DFT results

When Zn2PN3 (Cmc21) is measured, the band gap is 3.8 eV (powder, 295 K, diffuse reflectance).
Task: estimate the DFT-HSE06 result for wurtzite-derived Zn₂PN₃.
Answer: theoretical widest gap in the density of states around EF 4.149 eV and theoretical occupied-unoccupied gap 4.149 eV

When In0.25Ga0.75N (alloy, wurtzite, P63mc) is measured, the band gap is 2.71 eV (film, spectroscopic ellipsometry).
Q: What does AK13 give for InGa3N4 (P3m1)?
A: The theoretical widest gap in the density of states around EF is 1.342 eV and the theoretical occupied-unoccupied gap is 1.342 eV.

Task: estimate the HISS result for Pt substituting for Mg in MgCN2 (R-3m) (1 in 16).
Answer: theoretical widest gap in the density of states around EF 3.917 eV and theoretical occupied-unoccupied gap 3.917 eV

Task: estimate the optPBE-vdW result for the point defect v_Hf⁰ in Hf₂VSnS₈ (P2/m) (36 atoms per supercell).
Answer: theoretical widest gap in the density of states around EF 0.464 eV and theoretical occupied-unoccupied gap 0.027 eV

When Bi2OS2 (P4/nmm) is measured, the optical gap is 0.99 eV (from a Tauc plot that assumes a direct transition, at an unstated temperature, by diffuse reflectance, on a powder).
Task: estimate the DFT-HSE06 result for Bi2OS2 (Ibam).
Answer: theoretical widest gap in the density of states around EF 1.855 eV and theoretical occupied-unoccupied gap 1.855 eV

Task: estimate the HSEsol result for a neutral Cd-on-Zr antisite in CdZrF6 (Fm-3m) (32-atom cell).
Answer: theoretical widest gap in the density of states around EF 5.698 eV, theoretical occupied-unoccupied gap 0.806 eV, cell spin magnetic moment 2 Bohr magnetons and largest on-site spin moment 0.361 Bohr magnetons

Experiment gives undoped Ca2Nb2O7 (phase not stated) a band gap of 4.3 eV (powder).
Q: What does N12 give for the point defect Ag_Ca in cubic pyrochlore Ca₂Nb₂O₇ (substituted fraction x = 1/8)?
A: The theoretical widest gap in the density of states around EF is 1.307 eV and the theoretical occupied-unoccupied gap is 0.186 eV.

Experimentally, Bi2GeO5 (orthorhombic, Cmc21) has an optical gap of 3.35 eV (powder, nanostructure, from absorption edge near 370 nm, nanosheet microflowers, UV-vis diffuse reflectance).
Task: estimate the DFT-HSE06 result for the point defect As_O (site 3 of 4) in Bi₂GeO₅ (Cm) (substituted fraction x = 1/20) (remark: doubtful).
Answer: theoretical widest gap in the density of states around EF 1.018 eV

In experiments on MgTa2O6 (P42/mnm), the optical gap is 4.28 eV (at an unstated temperature, from the absorption edge in transmission, on a single crystal).
Q: What does HISS give for MgTa₂O₆ (P4₂/mnm)?
A: The theoretical widest gap in the density of states around EF is 5.236 eV and the theoretical occupied-unoccupied gap is 5.236 eV.

As measured, BiI (C2/m) has a band gap of 0.14 eV (ARPES on cleaved).
Task: estimate the HSE06+D3(BJ) result for BiI (P1̄).
Answer: theoretical widest gap in the density of states around EF 1.162 eV and theoretical occupied-unoccupied gap 1.162 eV

Task: estimate the DFT-HSE06 result for the point defect V_S⁰ (site 3 of 5) in a sheet of Hf₂TiS₅Se (27 atoms per supercell) (remark: doubtful).
Answer: theoretical widest gap in the density of states around EF 0.677 eV

Task: estimate the BLYP result for the point defect V_Zn⁰ (site 1 of 3) in ordered Mg₀.₁₂₅Zn₀.₈₇₅S (P3m1) (32 atoms per supercell).
Answer: theoretical widest gap in the density of states around EF 2.334 eV and theoretical occupied-unoccupied gap 0.000 eV

In the lab, Rb2ZrCl4Br2 (alloy, Fm-3m) shows an optical gap of 3.78 eV (optical band gap).
Q: What does DFT-HSE06 give for Rb₂ZrCl₄Br₂ (C2/m)?
A: The theoretical widest gap in the density of states around EF is 4.412 eV and the theoretical occupied-unoccupied gap is 4.412 eV.

Task: estimate the GW (G0W0 from r2SCAN) result for tetragonal BaWO₄.
Answer: theoretical widest gap in the density of states around EF 7.130 eV and theoretical occupied-unoccupied gap 7.130 eV

Task: estimate the BEEF-vdW result for Cd3Sn3WO12 (R3).
Answer: theoretical widest gap in the density of states around EF 1.615 eV and theoretical occupied-unoccupied gap 1.615 eV

Q: What does r2SCANh give for the point defect Ca_Ba in Ba₃GeO₅ (P4̄3m) (substituted fraction x = 1/12)?
A: The theoretical widest gap in the density of states around EF is 3.506 eV and the theoretical occupied-unoccupied gap is 3.506 eV.